ordered In0.5Al0.5P in P3m1, (11-20) surface plane, 10.0 Å film / HSE06@PBE / calculated energy gap 2.1 eV; vs experiment: In0.5Al0.5P (zincblende random alloy, F-43m): smallest direct gap 2.6 eV (film, low-temperature optical absorption)
ordered Si0.5Ge0.5O2 in I4_1md, (110) surface plane, 4.3 Å film / r2SCAN meta-GGA / γ_surf 1.2 J m⁻²
KRbGeF6 in P3m1, (11-20) surface plane, 8.8 Å film / HSE06@PBE / ionisation energy 9.8 eV
yttrium orthoaluminate in Imma, Zr-for-Y substitution, 1 in 8 / GGA-PBEsol / unit-cell edge length a 5.217 Å / lattice parameter b 7.375 Å / lattice parameter c 5.236 Å / mean dopant-site bond length (CN = 5) 2.225 Å / volumetric strain based on volume per atom -0.267 %
nickel / DFT-LDA / unit-cell edge length a 3.425 Å; vs experiment: a = 3.524 Å (fcc)
Mg2SnBr6 in C2/m, sheet, 1 layer / PBEsol+D3 / calculated energy gap 2.8 eV
ordered InP0.4As0.6 in Imm2 / GGA-PBEsol / calculated density 5.280 g/cm3 / average nearest-neighbor distance 2.576 Å / unit-cell edge length a 4.249 Å / lattice parameter b 21.23 Å / lattice parameter c 6.002 Å / average distance from In to its 4 nearest neighbors 2.601 Å
SnPb2SSe2 in P3m1, (11-20) surface plane, 4.3 Å film / GGA-PBE / calculated energy gap 1.4 eV
ordered Sn0.125Ge0.875 in P3m1, neutral Ge vacancy (site 3 of 7), 32-atom cell / GGA-PBEsol (remark: doubtful) / net μ_spin per cell 0.141 μB / largest atomic spin magnetic moment 0.010 μB
VTi2C2N in I4mm / PET-MAD-S 1.6 (machine-learned potential) / formation enthalpy -1.2 eV/atom
SrInAl2Sb in P3m1, (11-20) surface, 6.8 Å film / GGA-PBE / work function φ 3.6 eV
CrMoLi4O8 in Amm2 / GGA-PBEsol / unit-cell edge length a 6.290 Å / lattice parameter b 5.806 Å / lattice parameter c 8.540 Å
NiPdGeSi in P2_1/m / DFT-LDA (remark: doubtful: it includes the strain energy of another functional's geometry) / formation enthalpy -0.5 eV/atom
ordered Ba0.75Sr0.25SnO3 in P-42m / MACE-MPA-0 (machine-learned potential) / cell volume per atom 14 Å³ per atom
Ge9SnSi2 in Cm / GGA-PBEsol / cell volume per atom 23 Å³ per atom
aluminum antimonide, (110) surface plane, 13.2 Å film / SevenNet-l3i5 (machine-learned potential) / γ_surf 0.5 J m⁻²
lanthanum monosulfide in Immm / SCAN / calculated energy gap 0.0 eV; vs experiment: LaS (Fm-3m): band gap 0 eV (a metal, no gap)
Ge11Si3 in P1, neutral Ge vacancy (site 1 of 11), 42-atom cell / GGA-PBEsol / calculated gap between the highest occupied and lowest unoccupied levels 0.000 eV
Ge6TeS5, 2D slab / DFT-LDA / mixing energy relative to isostructural GeTe and GeS sheets 19.66 meV atom⁻¹
ordered Mg0.5Cd0.5Te in P4/mmm / DFT-LDA / density of states within about 0.4 eV of the Fermi energy 0.215 states/eV per atom
PbSbAsO6 in P312, (11-20) surface, 10.4 Å film / GGA-PBE / average nearest-neighbor distance 1.928 Å / slab thickness between the outermost nuclei 10.20 Å / minimum nearest-neighbour distance 1.709 Å
ordered Mg3PSb0.5As0.5 in C2/m / GGA-PBEsol / calculated density 2.874 g/cm3 / average nearest-neighbor distance 2.610 Å / unit-cell edge length a 8.423 Å / lattice parameter b 9.017 Å / lattice parameter c 6.165 Å / β (conventional cell) 93.48 °
CoNiGeSi in Pmm2 / AM05 / density of states within about 0.4 eV of the Fermi energy 0.539 states/eV per atom
AsPTe3 in C2/m, 2D slab, 2 layers / PBE+D3(BJ) / m_e* 0.07 mₑ
AlPN2 in C2/m, sheet, 1 layer / rev-vdW-DF2 / electron affinity (EA) 4.4 eV
ordered Sn0.5Si0.5 in I-4m2 / PBE+SOC (remark: doubtful: it includes the strain energy of another functional's geometry) / formation enthalpy 0.4 eV/atom
Al4CuIr in I422, neutral Cu vacancy, 24-atom cell / GGA-PBEsol / average outward breathing displacement of the defect's nearest neighbours -0.037 Å / maximum host-atom displacement 0.045 Å
yttrium niobate in P2_1, (100) surface plane, 15.3 Å film / vdW-DF-C09 / ionisation energy 6.7 eV
GaIn2AsSb2 in Pmn2_1, neutral In vacancy (next to 3 As and 1 Sb), 24-atom cell, from the pure elements / PET-OMat-S (machine-learned potential) / ΔE_f 2.7 eV
AgP2BiSe6 in R-3 / HSE06 hybrid DFT / calculated largest eigenvalue gap in the neighborhood of the Fermi level 2.040 eV / calculated gap between the highest occupied and lowest unoccupied levels 2.040 eV; vs experiment: band gap 1.44 eV (single crystal, optical transmission)
In2Ni3Sb2 in Cm, (010) surface plane, 8.1 Å film / r2SCAN meta-GGA / work function φ 4.5 eV
ordered Hf0.25Zr0.5Ti0.25N in R3m, neutral Hf vacancy, 32-atom cell / GGA-PBEsol / density of states within about 0.4 eV of the Fermi energy 0.312 states/eV per atom